Computed values

tetragonal BeZn4S5 (space group I-4m2, #119), -1.2% equibiaxial strain in (001)
functional: HISS
calculated direct band gap: 4.339 eV
strain-induced change in total energy: 1.924 meV atom⁻¹
average in-plane normal stress (+ tensile, − compressive): -1.409 GPa

SbN9 (space group R-3), at 2 GPa
functional: r²SCAN+rVV10
calculated direct band gap: 2.813 eV

wurtzite cadmium monosulfide (space group P63mc, #186)
functional: RS-DDH
calculated direct band gap: 2.287 eV
expt.: band gap 2.42 eV

AgCuGa2O4 (space group P-6m2), at 4.5 GPa
functional: RS-DDH
calculated direct band gap: 3.406 eV